Computed values

[TPSS] Ti3Mo3C4Si2 [P3m1], +1.6% biaxial strain in the (0001) plane, other dimensions held: N(E) within ~0.4 eV of EF = 0.502 states/eV per atom
[DFT-PBE] Co8Ge5Si3 [R3], at 3 GPa: N(E) within ~0.4 eV of EF = 0.448 states/eV per atom
[PBE+D2] intermetallic CoCuAl [Pm]: N(E) within ~0.4 eV of EF = 0.835 states/eV per atom, spin polarization around the Fermi energy = -45.39 %, largest atomic spin magnetic moment = 1.127 Bohr magnetons
[vdW-DF-C09] SbVTe4 [Pmn21], -2% biaxial strain in the (001) plane: N(E) within ~0.4 eV of EF = 0.694 states/eV per atom
[DFT-PBEsol] lithium iron germanide LiFe6Ge4 [R-3m], +1.5% biaxial strain in the (0001) plane (remark: doubtful: the average over energy may be far from the value at the Fermi level itself, and can even change the other way): N(E) within ~0.4 eV of EF = 0.780 states/eV per atom, spin polarization around the Fermi energy = -44.93 %
[LAK] hafnium tantalum silicide HfTaSi [Pnma]: N(E) within ~0.4 eV of EF = 0.444 states/eV per atom
[DFT-PBEsol] Ta2Mo4CN5 [P3m1]: N(E) within ~0.4 eV of EF = 0.391 states/eV per atom
[DFT-PBE] intermetallic MnGa4 [Im-3m], +3.6% biaxial strain in the (001) plane: N(E) within ~0.4 eV of EF = 0.360 states/eV per atom, largest atomic spin magnetic moment = 1.179 Bohr magnetons; vs observed: MnGa4 (Im-3m): ordered moment 0.8 μB (for Mn, at 1.5 K, by neutron powder diffraction, on a polycrystal)